Simulation summary

Task: estimate the PW91 result for a free-standing 2D crystal of AsScSeTe2 (remark: doubtful).
Answer: E_vac − E_CBM 5.16 eV

Task: estimate the PBE result for Ba2LaNbO6 (010) (C2/m) (12.3 Å slab).
Answer: E_vac − E_CBM 2.46 eV

Q: What does PBEsol give for HfOS (001) (P213) (11.3 Å slab)?
A: The E_vac − E_CBM is 3.09 eV.

Task: estimate the PBE result for the (010) surface of AgAlSSe (Cc) (12.2 Å film).
Answer: E_vac − E_CBM 4.15 eV

Task: estimate the HSE06@PBE result for the (010) surface of GeHfO4 (P21/m) (3.9 Å film).
Answer: E_vac − E_CBM 2.73 eV

Task: estimate the HSE06@PBE result for Al2AsGaSb2 (100) (Imm2) (10.7 Å slab).
Answer: E_vac − E_CBM 3.94 eV

When NaBr (Fm-3m) is measured, the electron affinity is 0.4 eV (experimental parameter quoted from the review by Poole et al.).
Q: What does PBEsol give for the (110) surface of rock-salt NaBr (Fm-3m) (12.6 Å film)?
A: The E_vac − E_CBM is 2.33 eV.

Task: estimate the PBE result for BiTe2Tl (10-10) (R-3m) (6.6 Å slab).
Answer: E_vac − E_CBM 4.27 eV